DFT results

Formula & Space group & Functional & Result & measured \\
\hline
AuGeY & P6$_3$mc, hexagonal & DFT-PBE & unit-cell edge length a 4.471 angstrom; length of lattice vector c 7.357 angstrom & a = 4.41, c = 7.309 Å (diffraction) \\
laurite (RuS$_2$) & - & revTPSS & unit-cell edge length a 5.621 angstrom & a = 5.6 Å (pyrite, 298 K, X-ray diffraction) \\
PdH & Fm-3m & vdW-DF3-opt2 & unit-cell edge length a 4.105 angstrom & a = 4.02 Å (diffraction) \\
rock-salt NiO & - & RPBE & unit-cell edge length a 4.241 angstrom & a = 4.168 Å (298 K) \\